We ran PET-OMAD-S (machine-learned potential) on cubic STO (Pm-3m) (uniaxial [001] strain of -1%) and found that its cell volume per atom is 12 Å^3/atom. In experiments on unstrained SrTiO3 (Pm-3m), the volume is 11.91 Å³/atom (diffraction). When Li2TaNbS6 (R3) is calculated with PET-OMat-S (machine-learned potential) (remark: doubtful: the cell is unstable against strain in DFT), the single-crystal elastic constant C11 is 72.76 GPa, the single-crystal elastic constant C12 is 33.49 GPa, the single-crystal elastic constant C13 is 28.43 GPa, the single-crystal elastic constant C33 is 83.51 GPa and the single-crystal elastic constant C44 is -0.79 GPa.